Calculations on ordered Ga0.5Al1.5O3 in R3, rhombohedral with PBE0@PBE yield a theoretical largest Eg near the Fermi energy of 7.409 eV and a theoretical energy gap between occupied and unoccupied states of 7.409 eV. When Ga0.5Al1.5O3 (alloy, R-3c) is measured, the band gap is 7.88 eV (film, XPS energy-loss onset).
With PBEsol0, we obtain for Sc2AlN3 in P21/m, monoclinic a theoretical largest Eg near the Fermi energy of 2.167 eV and a theoretical energy gap between occupied and unoccupied states of 2.167 eV.
With revPBE+D3(BJ), we obtain for a neutral Ge vacancy in GeSiN2O in Cm (30-atom cell) a theoretical largest Eg near the Fermi energy of 2.467 eV and a theoretical energy gap between occupied and unoccupied states of 0.359 eV.
With AM05, we obtain for indium substituting for cadmium (site 1 of 2) in ordered Cd0.5Zn0.5Te in P3m1, trigonal (1 out of 8) a theoretical largest Eg near the Fermi energy of 0.716 eV and a theoretical energy gap between occupied and unoccupied states of 0.000 eV.
With HSEsol, we obtain for Zn3SSe2 in P63mc, hexagonal a theoretical largest Eg near the Fermi energy of 2.291 eV and a theoretical energy gap between occupied and unoccupied states of 2.291 eV.
Calculations on a free-standing 2D crystal of WSeTe with rSCAN yield a theoretical largest Eg near the Fermi energy of 1.403 eV and a theoretical energy gap between occupied and unoccupied states of 1.403 eV.
Calculations on ordered Cs0.5Rb0.5H in R-3m, rhombohedral with DFT-HSE06 yield a theoretical largest Eg near the Fermi energy of 3.455 eV and a theoretical energy gap between occupied and unoccupied states of 3.455 eV.
Calculations on bromine substituting for chlorine in H4MnO2Cl2 in C2/m, monoclinic (1 out of 8) with DFT-HSE06 (remark: not the ground state) yield a theoretical largest Eg near the Fermi energy of 4.965 eV, a theoretical energy gap between occupied and unoccupied states of 4.965 eV, a net spin magnetic moment per cell of 20 μ_B and a maximum local spin moment of 4.594 μ_B.
With DFT-HSE06, we obtain for phosphorus substituting for oxygen (site 1 of 4) in orthorhombic LaTaO4 (P doping level: 6.25%) (remark: doubtful) a theoretical largest Eg near the Fermi energy of 1.629 eV.
With HSEsol, we obtain for a neutral gallium-on-indium antisite (site 2 of 2) in InGaAlAs3 in Pmm2, orthorhombic (24-atom supercell) a theoretical largest Eg near the Fermi energy of 1.364 eV and a theoretical energy gap between occupied and unoccupied states of 1.364 eV.
With DFT-r2SCAN, we obtain for a neutral As-on-S antisite (next to 1 P) in Na6AsPS8 in P-4 (32-atom cell) a theoretical largest Eg near the Fermi energy of 0.650 eV and a theoretical energy gap between occupied and unoccupied states of 0.519 eV.
With HSE06+D3(BJ), we obtain for a neutral selenium self-interstitial in antifluorite Li2Se in Fm-3m, cubic (48-atom supercell) a theoretical largest Eg near the Fermi energy of 3.100 eV and a theoretical energy gap between occupied and unoccupied states of 3.100 eV.
With DFT (LDA), we obtain for WS2 in P63/mmc, hexagonal a theoretical largest Eg near the Fermi energy of 0.803 eV and a theoretical energy gap between occupied and unoccupied states of 0.803 eV. Experiment gives it a band gap of 1.35 eV (2H, single crystal, 300 K, indirect, optical absorption).
With HSE03, we obtain for a neutral oxygen monovacancy (next to 2 Sc and 1 Ta) in ScTaO4 in Cmmm, orthorhombic (24-atom supercell) a theoretical largest Eg near the Fermi energy of 3.400 eV and a theoretical energy gap between occupied and unoccupied states of 0.000 eV.
With HSE06@PBE, we obtain for a neutral Se vacancy in Cd3HgSTe2Se in Cm (32-atom cell) a theoretical largest Eg near the Fermi energy of 1.308 eV and a theoretical energy gap between occupied and unoccupied states of 1.308 eV.
With DFT-HSE06, we obtain for Zn substituting for In (site 2 of 4) in In4Ga4SSe7 in P3m1 (25% Zn) a theoretical largest Eg near the Fermi energy of 0.720 eV and a theoretical energy gap between occupied and unoccupied states of 0.000 eV.